Calculated properties

formula	symmetry	system	method	remark	result	experiment
SiO2	#92	under 6 GPa	HSE06@PBE	-	calculated smallest direct gap 7.838 eV	SiO2 (P42/mnm) at ambient pressure: optical gap = 8.75 eV (single crystal, 290 K, optical absorption threshold)
Ba3HfSn2O9 (barium hafnium tin oxide)	#123	-	DFT-PBE	-	direction-averaged hole mass mh (harmonic mean) 1.563 m₀	-
ZrTaWC3 (zirconium tantalum tungsten carbide)	#164	ordered P-3m1 structure with 33% unlike-atom pairs	PET-MAD-S 1.6 (machine-learned potential)	-	volume per atom 11 A^3/atom	-
ordered Zr0.5Ti0.5Si	#59	-	DFT-PBE	-	DOS near EF (about ±0.2 eV) 0.436 states/eV per atom	-
InGa3P2As2	#25	-	BLYP	-	direction-averaged hole mass mh (harmonic mean) 0.119 m₀	-
Li3Mg	Fm-3m	-	PBE+D4	-	volume per atom 20 A^3/atom	-
Mg2Cd2SSeTe2	#25	+1% (001) biaxial strain	rSCAN	-	calculated band gap Eg 1.6 eV	-
MgZn2O3 (magnesium zinc oxide)	#119	-0.5% (100) biaxial strain	PET-MAD-S 1.6 (machine-learned potential)	-	volume per atom 12 A^3/atom	-
4H-SiC	-	(0001) in-plane biaxial strain of +2.4%, no out-of-plane cell relaxation	DFT-r2SCAN	-	calculated band gap Eg 2.5 eV	unstrained SiC (4-layer polytype, P63mc): band gap = 3.27 eV (optical)
ZrTa2Ge3 (zirconium tantalum germanide)	#164	-	MACE-MPA-0 (machine-learned potential)	-	B0 137 GPa	-
SnGe2SiO8	Pmmm	+1% uniaxial strain along [010]	DFT-PBE	-	lattice parameter along the a axis 2.932 angstrom; unit-cell parameter b 6.402 angstrom; unit-cell edge length c 6.466 angstrom; crystal density 5.746 g cm⁻³; mean nearest-neighbour distance 1.883 angstrom; minimum first-shell coordination distance d_min of Si 1.799 angstrom	-
Zr3Ta5C8 (zirconium tantalum carbide)	#166	-	DFT-PBEsol	-	DOS near EF (about ±0.4 eV) 0.283 states/eV per atom	-
ZrMoN2 (zirconium molybdenum nitride)	#164	-	PBE+SOC	-	DOS near EF (about ±0.2 eV) 0.332 states/eV per atom; average vF 3.405 10⁵ m/s	-
ordered AlP0.875As0.125	#8	+2% (010) biaxial strain	PBE+D3(BJ)	doubtful	electron effective mass m* 0.21 m₀	-
TiNbGe4 (titanium niobium germanide)	#38	-	DFT-r2SCAN	doubtful: it includes the strain energy of another functional's geometry	formation enthalpy -0.3 eV per atom	-
SnS2	-	sheet	PW91	-	calculated band gap Eg 1.6 eV	-